Sr2NiMoO6 (I4/m) (ion: Sr, by: vacancy, directions: 1) was studied in r2SCAN+U (on a learned potential's structures, which DFT didn't relax again where its forces were small, with any size correction from that potential's own relaxations), where its migration barrier for Sr by vacancies equals 3.04 eV.
cubic C2La (Pa-3) was studied in DFT (PBE), where its volume equals 17.9 Å³/atom. In the lab, C2La (I4/mmm) shows a volume of 16.95 Å³/atom (diffraction).
rhombohedral CsLaS2 (R-3m) was studied in r2SCAN meta-GGA, where its magnetic moment equals 0.00 μB/atom.
Nb7Cu6 (R-3m) was studied in r2SCAN meta-GGA, where its density equals 8.80 g/cm³, its energy above competing phases equals 31 meV/atom, its cohesive energy equals 5.24 eV/atom and its states at Fermi level equals 0.80 per eV per atom.
Within DFT (PBE), monoclinic AsGdLaTe (P21/m) is found to have a density of 6.92 g/cm³, an energy above competing phases of -27 meV/atom, a cohesive energy of 4.92 eV/atom and a states at Fermi level of 0.63 per eV per atom.
monoclinic GdMg7Rh2 (P2/m) was studied in r2SCAN meta-GGA, where its magnetic moment equals 0.00 μB/atom.
orthorhombic CrNiSi (Cmcm) was studied in r2SCAN meta-GGA, where its computed band gap equals 0.00 eV.
rhombohedral BCs2KP2 (R-3m) was studied in r2SCAN+rVV10, where its magnetic moment equals 0.00 μB/atom.
Within HSE06 hybrid DFT, orthorhombic ErLiMg3O5 (Imm2) (remark: 4f levels left out) is found to have a computed band gap of 5.90 eV.
Within DFT (PBE), CuFeS4 (P21/c) is found to have a magnetic moment of 0.05 μB/atom.
Within r2SCAN meta-GGA, cubic Laves phase Pd2Sr is found to have a density of 8.23 g/cm³, an energy above competing phases of -63 meV/atom, a cohesive energy of 3.99 eV/atom and a states at Fermi level of 0.32 per eV per atom. Experimentally, Pd2Sr (Fd-3m) has a density of 8.474 g/cm³ (Cu2Mg type (C15)).
monoclinic Li2PdS2 (C2/m) was studied in r2SCAN+rVV10, where its formation energy equals -1.02 eV/atom.